Simulation summary

Compound & Symmetry & System & Theory & Remark & Atomic volume [Å^3/atom] & measured \\
\hline
TaMoAsSb & Imm2 & - & DFT (r2SCAN) & - & 19 & - \\
Zr2MnCu intermetallic & Immm & -3% biaxial strain in the (001) plane & SG4 & - & 16 & - \\
lithium barium copper arsenide LiBa2CuAs2 & P-6m2 & - & N12 & - & 25 & - \\
gallium aluminum indium nitride Ga4AlInN6 & Cmmm & - & PET-OMat-S (machine-learned potential) & - & 10 & - \\
C18H10S4 & P-1 & - & HSE06+D3(BJ) & - & 12 & - \\
Ti3Sn intermetallic & Cmcm & at 8 GPa & DFT (LDA) & - & 16 & - \\
NbPt2S4Te2 & C2/m & - & r2SCAN+D3(BJ) & - & 22 & - \\
Tl2MgCl2I2 & I4/mmm & at 1.5 GPa & hybrid DFT (HSE06) & - & 31 & - \\
WMoRuCu intermetallic & Pmm2 & - & DFT (r2SCAN) & - & 14 & - \\
Nb3Au2 & I4/mmm & - & DFT (r2SCAN) & - & 18 & volume 17.34 Å³/atom (diffraction) \\
ScNb4Fe5 intermetallic & P4/mmm & +2.4% uniaxial strain along [100] & SevenNet-l3i5 (machine-learned potential) & - & 15 & - \\
CdHgZn6Te8 & Cm & -1.5% uniaxial strain along [010] & Stillinger-Weber (force field) & - & 29 & - \\
LaZn intermetallic & Pm-3m & - & CHGNet 0.3.0 (machine-learned potential) & - & 27 & volume 26.37 Å³/atom (diffraction) \\
silver gold sulfide AgAuS2 & C2/m & - & PBEsol+D3(BJ) & - & 18 & - \\
NiCuAl intermetallic & Imma & - & DFT (LDA) & - & 12 & - \\
titanium carbide Ti3C & Pnma & - & hybrid DFT (HSE06) & - & 13 & - \\
W3Au & Pm-3n & +1.6% uniaxial strain along [111] & r2SCAN+SOC & - & 16 & - \\
HgAl4As4S & R3m & - & DFT (r2SCAN) & - & 23 & - \\
87R-SiC & - & +0.75% uniaxial strain along [1-100] & MACE-MPA-0 (machine-learned potential) & - & 11 & unstrained SiC (R3m): volume 10.34 Å³/atom (diffraction) \\
V5Mo intermetallic & P-3m1 & - & DFT (PBEsol) & - & 13 & - \\
Cr2CdC & Cm & spins 120° spiral & DFT (r2SCAN) & doubtful & 13 & - \\
Cu3SbS4 & P-43m & - & PET-MAD-S 1.6 (machine-learned potential) & - & 21 & Cu3SbS4 (I-42m): volume 19.55 Å³/atom (diffraction) \\
VFe intermetallic & P4/mmm & - & DFT (r2SCAN) & doubtful & 13 & VFe (Pm-3m): volume 12.32 Å³/atom (diffraction) \\
platinum germanide Pt7Ge & Fm-3m & - & SCAN & - & 15 & - \\
copper chromium sulfide CuCrS2 & R3m & - & MACE-MPA-0 (machine-learned potential) & - & 19 & volume 16.20 Å³/atom (4 K, diffraction) \\
magnesium aluminum selenide MgAl2Se4 & Ima2 & Ima2 order & PET-OMat-S (machine-learned potential) & - & 26 & - \\
chromium telluride CrTe2 & Pnnm & -1% biaxial strain in the (001) plane & DFT (PBEsol) & not the ground state & 23 & - \\
hematophanite (Pb4Fe3O8Cl) & - & at 12 GPa & MACE-MPA-0 (machine-learned potential) & - & 14 & Pb4Fe3O8Cl (P4mm) at ambient pressure: volume 14.70 Å³/atom (diffraction) \\
Al6NP4As & P3m1 & at 2 GPa & MS1 & - & 19 & - \\
Pb2SiGe2 & Cm & -1% uniaxial strain along [100] & DFT (r2SCAN) & - & 29 & - \\
HgZn3SSe3 & Cm & +2.4% biaxial strain in the (001) plane & Stillinger-Weber (force field) & - & 24 & - \\
Ca2LaPt2PdGa3 & Amm2 & at 6 GPa & hybrid DFT (HSE06) & - & 19 & - \\